Simulation summary

Task: estimate the r²SCAN result for Si, doped with 10^19.4 cm⁻³ B, grown at 1200 °C.
Answer: log10 hole carrier concentration (cm-3) 19.40, acceptor binding energy 0.0274 eV and μ − μ_sat -0.300 eV

Task: estimate the PBEsol result for WS2: monolayer WS2 with 3 S removed, structure feefbb.
Answer: energy difference ΔE with respect to the starting configuration -0.03 eV

Task: estimate the r2SCAN meta-GGA result for Ga4Pd in Im-3m, No. 229.
Answer: crystal density 6.60 g/cm3, decomposition energy ΔE_d (compound minus competing phases) 223 meV per atom, atomization energy per atom 3.15 eV/atom and density of states at the Fermi level 0.47 per eV per atom

Task: estimate the r2SCAN meta-GGA result for BeZnS2 in I-42d, No. 122.
Answer: formation energy -1.09 eV/atom

Task: estimate the GW (G0W0@r²SCAN) result for Be3SrO4 in P-62c, No. 190.
Answer: computed bandgap 6.78 eV

Q: What does r²SCAN+rVV10 give for Pb2(BF4)F3 in Cm?
A: The computed bandgap is 5.77 eV.

Q: What does r2SCAN meta-GGA give for LiCsO in P4/nmm, No. 129?
A: The high-frequency dielectric constant ε_∞ (r2SCAN) is 4.07.

Q: What does B3LYP-D3(BJ) energies with OrbMol vibrations in transition-state theory give for Me3GeNMe2 at 320 °C?
A: The common logarithm of the selectivity for the oxide surface is 7.60.

Task: estimate the r2SCAN meta-GGA result for the (11-21) surface of Ac3Mg3Ni2Zn in P-62m (no spin).
Answer: surface energy per unit area 0.85 J m-2

Q: What does r²SCAN+rVV10 give for K2ZnO2 in Ibam?
A: The crystal density is 3.56 g/cm3, the decomposition energy ΔE_d (compound minus competing phases) is -19 meV per atom and the atomization energy per atom is 3.37 eV/atom.
As measured, it has a density of 3.36 g/cm³ (single crystal, directly measured, not X-ray).

Task: estimate the GGA-PBE result for La5Pb3Se in P63/mcm.
Answer: computed bandgap 0.00 eV

Task: estimate the r2SCAN meta-GGA result for Cu2Sr2O5 in Pmmm, No. 47.
Answer: formation energy -1.74 eV/atom

Task: estimate the r²SCAN result for TiC on 2.1 nm HfO2 and 0.5 nm SiO2, cap plane with 2 Zr, oxygen plane with 3 vacant, contact plane with 4 vacant, second plane with 2 N and 1 O.
Answer: gate voltage at threshold 0.0476 V, log₁₀ J_g -2.93 A/cm² and effective work function 4.25 eV

Task: estimate the r2SCAN meta-GGA result for thorium nitride fluoride in R-3m, No. 166.
Answer: volume 15.7 Å^3/atom

Task: estimate the r2SCAN meta-GGA result for Tb2Pd2Pb in P4/mbm (remark: 4f moments left out).
Answer: magnetic moment per atom 0.00 μB/atom

Q: What does GGA-PBEsol give for Ni2TbB6 in Cmmm, No. 65?
A: The formation energy is -0.44 eV/atom.

Task: estimate the band alignment in G0W0 (on r²SCAN's bands) result for the (100) surface of HfPbF8 in Amm2, No. 38.
Answer: G0W0 ionization potential 13.49 eV and G0W0 electron affinity of the most stable surface 8.69 eV

Task: estimate the r²SCAN+rVV10, with faces that a learned potential relaxed and DFT didn't result for ZrNaAsCl in P4/mmm, No. 123 (face: (0 0 1)).
Answer: E_form of a 5 nm particle from MLFF-relaxed slabs not re-relaxed in DFT -1.281 eV/atom

Q: What does r²SCAN+rVV10 give for the (11-23) surface of CoKO2 in R-3m, No. 166 (non-spin-polarized)?
A: The surface energy per unit area is 1.14 J m-2.

Q: What does r2SCAN meta-GGA give for Ni3Si in Pm-3m?
A: The formation energy is -0.44 eV/atom.
Experimentally, Ni3Si (Pm-3m) has a formation enthalpy of -148.5 kJ/mol (L12).

Task: estimate the r²SCAN+rVV10 result for Tl2CsI3 in Immm, No. 71.
Answer: volume 47.5 Å^3/atom

Task: estimate the r2SCAN meta-GGA result for PtEr in Cmcm, No. 63.
Answer: formation energy -1.43 eV/atom
Experimentally, PtEr (Pnma) has a formation enthalpy of -237 kJ/mol (powder, direct synthesis calorimetry).

Q: What does r²SCAN+rVV10 give for wurtzite AlSb in P63mc?
A: The formation energy is -0.23 eV/atom.
In the lab, AlSb (sphalerite, F-43m) shows a formation enthalpy of -0.2697 eV/atom (298 K, extrapolated from 800 K with constant ΔCp, solid-electrolyte emf).

Q: What does r2SCAN meta-GGA give for the (001) surface of ScLaSi in I4/mmm, No. 139?
A: The surface energy per unit area is 0.63 J m-2.

Q: What does HSE06 hybrid DFT give for NaTlMg2Cl6 in P-31m?
A: The computed bandgap is 5.72 eV.

Q: What does HSE06 hybrid DFT give for Pb2Cs3F11 in I4/mmm, No. 139?
A: The computed bandgap is 5.27 eV.

Q: What does HSE06 hybrid DFT give for Ti–V_O–Sr complex (threefold O site) in HfO2 at Δμ(O) = −2 eV (remark: Fermi level 2 eV below the conduction edge)?
A: The E^f is 1.85 eV.

Q: What does r²SCAN+rVV10 give for the (010) surface of UHgO4 in Cmmm, No. 65?
A: The surface energy per unit area is 0.48 J m-2.

Q: What does r²SCAN+rVV10 give for B19 PtV (non-spin-polarized)?
A: The volume is 13.9 Å^3/atom.
Experimentally, PtV (P4/mmm) has a volume of 14.08 Å³/atom (diffraction).

Q: What does HSE06 hybrid DFT give for SrCaMgAs2 in Cmc21?
A: The computed E_g (direct) is 1.85 eV.

Q: What does r2SCAN meta-GGA give for NpNBr in P4/nmm, No. 129?
A: The crystal density is 8.57 g/cm3 and the atomization energy per atom is 5.33 eV/atom.

Task: estimate the r2SCAN meta-GGA result for Al2Au2V6C3 in P-3m1, No. 164.
Answer: formation energy -0.50 eV/atom